{"compound": "TaO2", "space_group": "Pbca", "method": "DFT (r2SCAN)", "average volume per atom [Å³/atom]": 11.6, "expt.": "TaO2 (I41/a): volume 11.31 Å³/atom (diffraction)"}
{"compound": "NbS2Cl2", "space_group": "#12", "method": "r2SCAN+rVV10", "average volume per atom [Å³/atom]": 21.6, "expt.": "volume 21.90 Å³/atom (diffraction)"}
{"compound": "Mg3Ge6Sb8", "space_group": "#212", "method": "r2SCAN+rVV10", "average volume per atom [Å³/atom]": 29.6}
{"compound": "ordered Mg0.2Zn0.8Te", "space_group": "#156", "method": "r2SCAN+rVV10", "average volume per atom [Å³/atom]": 29.1}